Calculated properties

With r²SCAN, we obtain for LiNbCl3 in P63/mmc a formation energy of -1.33 eV per atom.
With r²SCAN, we obtain for CoNiSi₄ in C2/m ((001) biaxial strain, ε = -2.4%) a calculated E_gap of 0.00 eV.
With GGA-PBEsol, we obtain for MoRu₂Co in P4/mmm a density of states within about 0.2 eV of the Fermi energy of 0.855 states/eV per atom and an avg. Fermi velocity v_F of 4.027 10⁵ m/s.
Calculations on ε-Cu₃Sn in Pmmn ((001) biaxial strain, ε = -1.5%) with LDA yield a longest center-to-vertex distance in the Cu coordination polyhedron of 3.017 Å and a strain perpendicular to the (001) plane of 2.209 %.
Calculations on Hf3Ge3N8 in R3 with PET-OMAD-S (machine-learned potential) yield a lowest zone-centre optic mode frequency (negative when imaginary) of 58.77 1/cm.
With GGA-PBEsol, we obtain for InAl₅P₆ in Pmm2 a calculated E_gap of 1.27 eV.
Calculations on Ta₂O₅ in Cm ([001] axis strained uniaxially by +1.5%) with GGA-PBEsol yield a CBM effective mass of 2.29 m_e.
Calculations on ordered InP₀.₆As₀.₄ in Cm with r²SCAN yield a lattice constant a of 14.04 Å, a lattice parameter b of 4.234 Å, a lattice parameter c of 10.37 Å, a density of 5.061 g/cm³, a mean nearest-neighbor separation of 2.574 Å and an angle between the a and c axes of the conventional cell of 119.5 °.
Calculations on ZrMo₂O₈ in P3̄m1 ((0001) biaxial strain, ε_∥ = +1.5%, ε_⊥ = 0) with HSE06@PBE yield a calculated E_g^dir of 4.955 eV.
Calculations on Hf₄AuAgAl₆ in C2/m with LAK (remark: doubtful: the average over energy may be far from the value at the Fermi level itself, and can even change the other way) yield a density of states within about 0.4 eV of the Fermi energy of 0.576 states/eV per atom.
Calculations on Ag₅PS₄Cl₂ in Amm2 with r²SCAN (remark: doubtful) yield a reciprocal of the direction-averaged inverse hole effective mass of 1.422 m_e.
Calculations on Ga8P5As3 in Pm with SevenNet-0+D3(BJ) (machine-learned potential) yield a Voigt–Reuss–Hill shear modulus of 29.60 GPa and an E_Hill of 78.44 GPa.
Calculations on beta-InSe with SevenNet-0+D3(BJ) (machine-learned potential) yield a V/N of 29.8 Å3/atom.
With GGA-PBE, we obtain for ordered Ta₂.₅Nb₂.₅Ge₃ in Cm ([010], [100] shear strain component = +2.4%) a density of states within about 0.4 eV of the Fermi energy of 0.393 states/eV per atom.
With SevenNet-0 (machine-learned potential), we obtain for eskolaite (Cr₂O₃) (remark: not the ground state) a V/N of 10.3 Å3/atom. As measured, Cr2O3 (R-3c) has a volume of 9.64 Å³/atom (diffraction).
Calculations on Cu₃PAs in Pmm2 with PBE+D3(BJ) yield a formation energy of 0.13 eV per atom.
Calculations on wurtzite CuCl in P63mc with GGA-PBEsol yield a compression modulus of 62 GPa. As measured, CuCl (zincblende, F-43m) has a bulk modulus of 39.33 GPa (single crystal, adiabatic, ultrasonic pulse).
Calculations on cubic perovskite BaSnO₃ with r2SCAN+D3(BJ) yield a V/N of 14.1 Å3/atom. When BaSnO3 (Pm-3m) is measured, the volume is 13.87 Å³/atom (diffraction).
With PET-OMat-S (machine-learned potential), we obtain for Gd3AlB in Pm-3m a formation energy of -0.13 eV per atom.
With PET-OMat-S (machine-learned potential), we obtain for FePtGeSi in P21 a V/N of 14.0 Å3/atom.
Calculations on RbLuAsI in R3m (external pressure of 4 GPa) with PBE0@PBE yield a calculated E_gap of 3.04 eV.
With PET-MAD-S 1.6 (machine-learned potential), we obtain for ordered Sn₂.₂₅Si₀.₇₅O₄ in C222 ((001) biaxial strain, ε_∥ = +3%, ε_⊥ = 0) a strain energy E_s of 12.82 meV per atom and an average in-plane stress (tensile positive) of 4.481 GPa.
Calculations on SrCa₂F₆ in P3̄m1 ((0001) biaxial strain, ε = -3.6%) with GGA-PBE yield a strain energy E_s of 14.41 meV per atom and an average in-plane stress (tensile positive) of -4.418 GPa.
Calculations on ordered Mg₀.₈Cd₀.₂O in Immm (external pressure of 4 GPa) with GGA-PBEsol yield a reciprocal of the direction-averaged inverse hole effective mass of 1.742 m_e.